{"formula": "hexagonal Ba₄Ta₂O₉", "sg": "P6̄", "xc": "r²SCANh", "static permittivity": 16.1}
{"formula": "monoclinic ZrSnSe₄", "sg": "P2/m", "case": "temperature: 300", "xc": "r²SCAN+rVV10", "remark": "without scattering by electrons", "lattice thermal conductivity in its best direction at 300 K by the Boltzmann equation in r2SCAN [W/(m K)]": 3.75, "mean lattice thermal conductivity with one isotope of each element at 300 K by the Boltzmann equation in r2SCAN [W/(m K)]": 2.21, "lattice thermal conductivity along a at 300 K by the Boltzmann equation in r2SCAN [W/(m K)]": 2.05, "lattice thermal conductivity along b at 300 K by the Boltzmann equation in r2SCAN [W/(m K)]": 3.75, "lattice thermal conductivity along c at 300 K by the Boltzmann equation in r2SCAN [W/(m K)]": 0.79}
{"formula": "eta-AuSn₄", "sg": "Ccce", "xc": "r2SCAN meta-GGA", "shear modulus [GPa]": 14, "Young's modulus [GPa]": 40, "expt.": "AuSn4 (phase not stated): Young's modulus = 71 GPa (resonance)"}
{"formula": "ZrSn2O6", "sg": "P42/mnm", "xc": "r2SCAN meta-GGA", "density [g/cm³]": 6.33, "energy above competing phases [meV/atom]": 47, "cohesive energy [eV/atom]": 5.70}
{"formula": "orthorhombic YInS₃", "sg": "Pnma", "xc": "r²SCAN, from the elastic constants", "longitudinal sound speed of a polycrystal [km/s]": 5.19, "shear sound speed of a polycrystal [km/s]": 2.81, "Debye temperature from the elastic constants [K]": 336}
{"formula": "(103) orthorhombic HfMoN₂ surface", "sg": "Pnma", "xc": "r2SCAN meta-GGA", "work function [eV]": 3.84}
{"formula": "(131) monoclinic Zr₆ON₅ surface", "sg": "C2/m", "xc": "r2SCAN meta-GGA", "work function [eV]": 2.11}
{"formula": "KVTeO6", "sg": "P-31c", "case": "(0001) surface", "xc": "r2SCAN meta-GGA", "ionization energy [eV]": 5.66}
{"formula": "orthorhombic Al₄CO₄ (aluminum tetraoxycarbide)", "sg": "Cmc2₁", "xc": "r2SCAN meta-GGA", "bulk modulus [GPa]": 138}
{"formula": "tetragonal GaPO₄ (gallium phosphate)", "sg": "I4̄", "xc": "r2SCAN meta-GGA", "highest vibration at Γ, without the longitudinal shift [cm⁻¹]": 1065, "strongest Raman line between 120 and 400 cm⁻¹ [cm⁻¹]": 348, "scattering efficiency of the strongest Raman line between 120 and 400 cm⁻¹ [10⁻⁹ per cm and steradian]": 32.2, "share of the strongest Raman line between 120 and 400 cm⁻¹ in the spectrum's area [%]": 20, "scattering efficiency of all the Raman lines between 120 and 400 cm⁻¹, longitudinal ones aside [10⁻⁹ per cm and steradian]": 54.3}
{"formula": "hexagonal LuNbN₂", "sg": "P6₃/mmc", "xc": "rev-vdW-DF2", "volume [Å³/atom]": 11.6}
{"formula": "orthorhombic Bi₂TiO₅", "sg": "Cmc2₁", "xc": "r2SCAN meta-GGA", "volume [Å³/atom]": 15.5}
{"formula": "orthorhombic MoO₃ (molybdenum trioxide)", "sg": "Pbcn", "xc": "HSE06 hybrid DFT", "computed least direct gap [eV]": 2.69, "computed band gap with spin-orbit coupling [eV]": 2.68, "density [g/cm³]": 4.24, "expt.": "MoO3 (orthorhombic alpha-MoO3, Pnma): smallest direct gap = 3.2 eV (nanostructure, diffuse reflectance spectroscopy); MoO3 (orthorhombic layered, Pnma): band gap = 3.0 eV; MoO3 (orthorhombic, Pnma): density = 4.69 g/cm³"}
{"formula": "trigonal Zr₂TiC₃", "sg": "P3̄m1", "xc": "r2SCAN meta-GGA", "resistivity at 300 K of a square wire 8 nm wide in r2SCAN, with any correction for spin-orbit coupling [μΩ cm]": 49.7, "Drude lifetime of the electrons at 300 K in r2SCAN, with any correction for spin-orbit coupling [fs]": 23.6, "phonon-limited resistivity at 77 K by Ziman's formula in r2SCAN, with any correction for spin-orbit coupling [μΩ cm]": 0.87, "plasma energy in r2SCAN [eV]": 3.45, "rise of the phonon-limited resistivity with temperature at 300 K in r2SCAN, with any correction for spin-orbit coupling [% per K]": 0.508, "ratio of the highest to the lowest resistivity by direction in r2SCAN, with any correction for spin-orbit coupling": 1.11}
{"formula": "Ba2Mg3H10", "sg": "C2/m", "xc": "r2SCAN meta-GGA", "energy of formation [eV/atom]": -0.47}
{"formula": "tetragonal CuGa₃P₂Se₂", "sg": "P4̄m2", "xc": "r²SCAN+rVV10", "largest acousto-optic figure of merit for longitudinal sound [10⁻¹⁵ s³/kg]": 37.60, "largest Brillouin figure n⁷p²/ρv [10⁻⁹ m² s/kg]": 311.7, "change of the mean refractive index with pressure [10⁻³ per GPa]": -14.03, "largest stress-optic coefficient [per TPa]": 29.75}